Within DFT (r2SCAN), YMn4Al8 in I4/mmm is found to have a unit cell dimension a of 8.752 Å and a c-axis length of 4.878 Å. Experimentally, it has a = 8.86, c = 5.09 Å (CeMn4Al8 type).
A Cd_Al center (site 1 of 3) in monoclinic ordered Ga0.25Al0.75Sb in Cc (1 in 12) was studied in DFT (r2SCAN), where its unit cell dimension a equals 8.687 Å, its lattice parameter b equals 17.53 Å, its c-axis length equals 7.579 Å, its average distance from the impurity site to the 4 nearest atoms equals 2.789 Å and its relative change in volume per atom equals 0.827 %.
triclinic BiNbO4 in P-1 was studied in hybrid DFT (HSE06), where its unit cell dimension a equals 5.531 Å, its lattice parameter b equals 7.647 Å and its c-axis length equals 8.005 Å. Measurements on it find a = 7.61, b = 5.536, c = 7.919 Å (powder X-ray diffraction, on the paper's own axes).
Within DFT (r2SCAN), an Y_Bi center (6-fold site) in pilsenite (Bi4Te3) in R-3m (1 in 16) is found to have a unit cell dimension a of 4.460 Å, a c-axis length of 44.02 Å, an average distance from the impurity site to the 6 nearest atoms of 3.112 Å and a relative change in volume per atom of 0.450 %.
Within DFT (r2SCAN), La2Ti2O7 in C2/m is found to have a unit cell dimension a of 7.484 Å, a lattice parameter b of 9.593 Å, a c-axis length of 5.157 Å, a calculated density of 4.440 g/cm^3, a nearest-neighbor distance averaged over all atoms of 1.924 Å and an interaxial angle β in the conventional cell of 101.2 degrees. In experiments on La2Ti2O7 (monoclinic layered perovskite, P21), the density is 5.78 g/cm³ (theoretical density from unit cell).
Within DFT (r2SCAN), an Y_Ti center (10-fold site) in rhombohedral Ti2PtNiSi2 in R3m (1 in 8) is found to have a unit cell dimension a of 4.087 Å, a c-axis length of 20.00 Å, an average distance from the impurity site to the 10 nearest atoms of 2.807 Å and a relative change in volume per atom of 3.334 %.
Within DFT (r2SCAN), orthorhombic Ni4Cu3Al7 in Amm2 is found to have a unit cell dimension a of 2.908 Å, a lattice parameter b of 4.092 Å and a c-axis length of 28.68 Å.
Within DFT (r2SCAN), monoclinic Cu2CoSiO5 in C2/m is found to have a unit cell dimension a of 9.578 Å, a lattice parameter b of 5.983 Å, a c-axis length of 8.007 Å, a calculated density of 4.824 g/cm^3, a nearest-neighbor distance averaged over all atoms of 1.761 Å and an interaxial angle β in the conventional cell of 118.0 degrees.
Ge substituting for C (site 4 of 4) in TiSi6C7 in Imm2 (7.14% Ge) was studied in hybrid DFT (HSE06), where its unit cell dimension a equals 3.127 Å, its lattice parameter b equals 22.77 Å, its c-axis length equals 4.385 Å, its average distance from the impurity site to the 4 nearest atoms equals 2.326 Å and its relative change in volume per atom equals 4.618 %.
Within DFT-PBEsol, CsKAgSb in Ama2 is found to have a unit cell dimension a of 6.473 Å, a lattice parameter b of 8.334 Å and a c-axis length of 10.99 Å.
Within DFT (r2SCAN), Fe substituting for Ca in cubic CaSiO3 perovskite in Pm-3m (1 in 8) is found to have a unit cell dimension a of 3.567 Å and a relative change in volume per atom of -0.711 %.
orthorhombic ordered Si0.5Ge0.125Sn0.375 in Pmm2 was studied in DFT (r2SCAN), where its unit cell dimension a equals 4.170 Å, its lattice parameter b equals 8.248 Å and its c-axis length equals 5.931 Å.
orthorhombic WP2 in Cmc21 was studied in DFT (r2SCAN), where its unit cell dimension a equals 3.183 Å, its lattice parameter b equals 11.17 Å and its c-axis length equals 4.991 Å. Experimentally, it has a = 3.164, c = 4.98 Å (orthorhombic Cmc2_1, powder X-ray diffraction, on the paper's own axes).
Within DFT (r2SCAN), Si substituting for Te in BeTe in F-43m (1 in 27) is found to have a unit cell dimension a of 5.642 Å, an average distance from the impurity site to the 4 nearest atoms of 2.336 Å and a relative change in volume per atom of -0.852 %.
P substituting for Ge in In2Ge2O7 in Fd-3m (1 in 8) was studied in DFT (r2SCAN), where its unit cell dimension a equals 9.726 Å, its average distance from the impurity site to the 6 nearest atoms equals 1.734 Å and its relative change in volume per atom equals -0.363 %.
Within r²SCAN+rVV10, Ge3Bi12Si2Te19 in P31m (middle pair) is found to have a unit cell dimension a of 7.417 Å, a c-axis length of 24.14 Å and a shortest Si···Si pair distance d_min of 4.282 Å.
Within r²SCAN+D3(BJ), monoclinic TiPt3S3Se5 in Cm is found to have a unit cell dimension a of 23.03 Å, a lattice parameter b of 3.607 Å, a c-axis length of 6.140 Å, a calculated density of 7.519 g/cm^3, a nearest-neighbor distance averaged over all atoms of 2.432 Å and an interaxial angle β in the conventional cell of 103.2 degrees.
Within DFT (r2SCAN), Si substituting for P (next to 3 Al and 1 In) in InAl2P2Sb in P3m1 (12.5% Si) is found to have a unit cell dimension a of 4.070 Å, a c-axis length of 10.38 Å, an average distance from the impurity site to the 4 nearest atoms of 2.459 Å and a relative change in volume per atom of -0.010 %.
Cd substituting for Ga in GaBAs2 in P3m1 (1 in 9) was studied in DFT (r2SCAN), where its unit cell dimension a equals 3.666 Å, its c-axis length equals 6.250 Å, its average distance from the impurity site to the 4 nearest atoms equals 2.499 Å and its relative change in volume per atom equals 0.650 %.
Within DFT (r2SCAN), tetragonal BaPt2P in I41/amd is found to have a unit cell dimension a of 5.250 Å and a c-axis length of 15.19 Å.
Co substituting for Ge in D019 Fe3Ge in P63/mmc (1 in 6) was studied in DFT-PBEsol, where its unit cell dimension a equals 5.036 Å, its c-axis length equals 4.095 Å, its average distance from the impurity site to the 12 nearest atoms equals 2.502 Å and its relative change in volume per atom equals -1.936 %.
Within DFT (r2SCAN), cubic CsK2Sb is found to have a unit cell dimension a of 8.646 Å. Experiment gives it a = 8.61 Å (DO3 type, cubic).
An In_Cu center in tetragonal CuTi2Te4 in I41/amd (1 in 4) was studied in DFT (r2SCAN), where its unit cell dimension a equals 8.141 Å, its c-axis length equals 11.48 Å, its average distance from the impurity site to the 4 nearest atoms equals 2.784 Å and its relative change in volume per atom equals 3.690 %.
monoclinic ordered Sn0.5Ge0.5Te in C2 was studied in DFT (r2SCAN), where its unit cell dimension a equals 7.551 Å, its lattice parameter b equals 13.68 Å and its c-axis length equals 7.550 Å.